When CdZrF6 (cadmium hexafluorozirconate) (space group Fm-3m) is calculated with PBEsol, the lowest optical phonon at the zone centre (negative if imaginary) is 13.87 cm⁻¹, the mean electronic relative permittivity is 2.156, the long-wavelength refractive index (mean over directions) is 1.468 and the birefringence (extraordinary less ordinary index) is 0.000. We ran HSE12s on NaLiBe2Sb2 (space group P-3m1) and found that its theoretical band gap is 1.32 eV. When Al7P3As2Sb2 (space group R3m) is calculated with AK13, the hole mass (harmonic mean over directions) is 0.371 m_e. We ran PBEsol on KRb3Tl2I6 (space group C2) and found that its mean electronic relative permittivity is 3.741 and its long-wavelength refractive index (mean over directions) is 1.934. We ran PET-MAD-S 1.6 (machine-learned potential) on Ra2LaSbO6 (space group R-3) (+0.75% uniaxial strain along [11-20]) and found that its volume is 16.9 Å³ per atom. When MgZnO2 (space group P4/mmm) is calculated with HSE06, the theoretical smallest direct gap is 4.537 eV. Measurements on MgZnO2 (alloy, P63mc) find a band gap of 4.5 eV (film). We ran r²SCAN on CsZnAs (space group C2/m) (pressure: 1 GPa) and found that its lattice constant a is 14.28 Å, its lattice constant b is 4.170 Å, its lattice constant c is 6.585 Å, its density is 4.787 g/cm³, its mean distance to the nearest neighbour is 2.821 Å and its shortest distance from As to its first shell of neighbours is 2.409 Å. We ran r²SCAN on In4P2AsSb (space group P3m1) (pressure: 4 GPa) and found that its lowest optical phonon at the zone centre (negative if imaginary) is 26.11 cm⁻¹. We ran PET-OMAD-S (machine-learned potential) on Ca3Al2Se6 (space group R3) and found that its bulk modulus is 21 GPa. When TaNb5AsBi5 (space group Imm2) is calculated with r²SCAN, the theoretical band gap is 0.00 eV. When CsMg2Cd2P3 (space group R-3m) is calculated with PBEsol (remark: without LO-TO splitting), the highest zone-center phonon is 378 cm⁻¹. We ran r²SCAN-L on FeGaGe (space group F-43m) (remark: doubtful: a missing or small moment may come from starting with too little spin, or none) and found that its density of states within about 0.2 eV of the Fermi level is 0.901 states/eV per atom and its mean Fermi velocity is 4.004 10⁵ m/s.